Computed values

Ru8Ga4Sn9 [No. 15] by r²SCAN => net magnetic moment 0.00 μB per atom
LiCaSb [Pnma] by r²SCAN => net magnetic moment 0.00 μB per atom
BaHgSn [No. 194] by r²SCAN => formation energy -0.70 eV per atom
MgO [Fm-3m], temperature: 300 by Boltzmann equation in PET-MAD, on a structure that the potential relaxed and DFT didn't => mean lattice thermal conductivity at 300 K by the Boltzmann equation in a learned potential 53.96 W/(m K), lattice thermal conductivity in its best direction at 300 K by the Boltzmann equation in a learned potential 53.96 W/(m K), lattice thermal conductivity in its worst direction at 300 K by the Boltzmann equation in a learned potential 53.96 W/(m K), ratio of the best direction's lattice thermal conductivity to the worst's at 300 K by the Boltzmann equation in a learned potential 1.00, mean lattice thermal conductivity with one isotope of each element at 300 K by the Boltzmann equation in a learned potential 62.68 W/(m K), mean width of the phonons, as a share of their frequency, at 300 K by the Boltzmann equation in a learned potential 0.72 % [expt.: thermal conductivity = 38 W/(m K) (ceramic, 298 K)]
Li2MgHfNb2W3O18 [P3] by r²SCAN (remark: without LO-TO splitting) => highest zone-center phonon frequency 979 cm⁻¹
LuHfPO2 [No. 156] by DD-r²SCANH with spin-orbit coupling => excess of the least direct gap over the band gap by DD-r2SCANH 0.43 eV
rock-salt germanium(II) selenide [No. 225] by r²SCAN+rVV10 => volume 21.9 Å³ per atom [expt.: GeSe (Pnma): volume = 22.91 Å³/atom (diffraction)]
PbSb2Te4 [R-3m] by HSE06+D3 => theoretical least direct gap 0.41 eV, density 7.34 g/cm³, energy above competing phases 9 meV/atom
KLaTe2 [R-3m] by r²SCAN+rVV10 => theoretical band gap 1.91 eV
La2YTa3O12 [C2/c] by r²SCAN => lowest optical vibration at Γ 79 cm⁻¹, highest vibration at Γ, with the longitudinal shift 824 cm⁻¹, lowest polar vibration 79 cm⁻¹, static birefringence 2.24
ZnSiSbAs [Cc], (010) surface by r²SCAN => ionization potential 5.10 eV
Sc2Mg5N [R-3m] by r²SCAN => density 2.30 g/cm³, energy above competing phases 35 meV/atom, cohesive energy 3.20 eV/atom, states at Fermi level 0.63 per eV per atom
YbMg2Nb6O11 [No. 164] by r²SCAN => shear modulus 93 GPa, Young's modulus 241 GPa
Ca2Pt9In2Ga6 [No. 166] by r²SCAN => net magnetic moment 0.00 μB per atom
CuAlSi2P4 [No. 7] by HSE => net magnetic moment 0.00 μB per atom
Ir2TeO6 [No. 136] by r²SCAN => volume 11.5 Å³ per atom
KMgPO4 (magnesium potassium phosphate) [No. 33], (110) surface plane by r²SCAN => surface energy 0.71 J/m²
BeGa2GeP4 [No. 82], temperature: 300 by Boltzmann equation in PET-MAD, on a structure that the potential relaxed and DFT didn't => mean lattice thermal conductivity at 300 K by the Boltzmann equation in a learned potential 40.56 W/(m K), lattice thermal conductivity in its best direction at 300 K by the Boltzmann equation in a learned potential 42.79 W/(m K), lattice thermal conductivity in its worst direction at 300 K by the Boltzmann equation in a learned potential 36.10 W/(m K), ratio of the best direction's lattice thermal conductivity to the worst's at 300 K by the Boltzmann equation in a learned potential 1.19, mean lattice thermal conductivity with one isotope of each element at 300 K by the Boltzmann equation in a learned potential 43.35 W/(m K), mean width of the phonons, as a share of their frequency, at 300 K by the Boltzmann equation in a learned potential 0.35 %
KGa3Al2SnP6(11-21) surface [No. 186] by r²SCAN (remark: may be polar) => surface energy 0.90 J/m²
Pb4Cu2Se3S2 [No. 12], no spin by r²SCAN => formation energy -0.51 eV per atom
SrMgMo3O8(0001) surface [No. 186] by r²SCAN+U (remark: may be polar) => surface energy 0.76 J/m²
NaCu3S8 [No. 148] by r²SCAN, for the best-conducting or the mean polarisation => energy of the lowest plasmon for the best-conducting or the mean polarisation 1.92 eV
InSb3O6 [Pbca] by r²SCAN+rVV10 => theoretical band gap 1.90 eV
ZnGaAsS [No. 160] by r²SCAN => net magnetic moment 0.00 μB per atom